First-principles data

monoclinic TlAlPAs [#9] was studied in PBEsol, where its m_e* equals 0.04 m_e.
Within MACE-MPA-0 (machine-learned potential), trigonal CaTlO6I [#149] is found to have a ΔE_f of -1.26 eV/atom.
Within r2SCAN, monoclinic Pb2Zn2SeSTe2 [#6] is found to have a lowest Γ-point phonon frequency excluding acoustic modes (imaginary reported as negative) of 34.99 cm-1.
A15 Cr3Pt (under 4.5 GPa) was studied in r2SCAN+SOC, where its near-Fermi-level density of states (DOS, window half-width ≈ 0.2 eV) equals 1.394 states/eV per atom.
Within WC, monoclinic ScTaO4 [#14] (remark: doubtful: it includes the strain energy of another functional's geometry) is found to have a ΔE_f of -3.23 eV/atom.
Within PBEsol, orthorhombic Ca3S2Se [#71] is found to have a ΔE_f of -2.14 eV/atom.
3C-SiC [F-43m] (+1.5% biaxial strain in the (111) plane) was studied in PET-OMat-S (machine-learned potential), where its cell volume per atom equals 10.8 A^3/atom. Measurements on unstrained SiC (F-43m) find a volume of 10.35 Å³/atom (diffraction).
Within vdW-DF-cx, monoclinic Cs2LaBiSe4 [#10] is found to have a cell volume per atom of 34.7 A^3/atom.
monoclinic Ti2CrMn2Fe [#12] (constrained to the Zr2CrMn2Fe lattice) was studied in r2SCAN (remark: doubtful), where its lowest Γ-point phonon frequency excluding acoustic modes (imaginary reported as negative) equals 72.47 cm-1.
orthorhombic K2TlCl3 [#71] ((100) biaxial strain, ε = +1%) was studied in LDA (remark: without LO-TO splitting), where its highest-frequency Γ mode without LO–TO splitting equals 165 cm-1.
tetragonal Ag2Cu2TiTe4 [#121] was studied in PBEsol (remark: doubtful), where its mean clamped-ion dielectric constant equals 11.70 and its long-wavelength index of refraction (isotropic average) equals 3.420.
Within vdW-DF3-opt1, CuIr2 [P-3m1] is found to have a cell volume per atom of 13.5 A^3/atom.
Within LDA, GeSn2S5Se [P3m1] is found to have a cell volume per atom of 21.3 A^3/atom.
Within r2SCAN, orthorhombic Al4P2AsSb [#25] is found to have a ΔE_f of -0.55 eV/atom.
monoclinic Ni5Ge [#12] was studied in LDA, where its net spin moment equals 0.06 Bohr magnetons per atom.
Within r2SCAN, tetragonal V3Zn [#123] is found to have a cell volume per atom of 13.4 A^3/atom.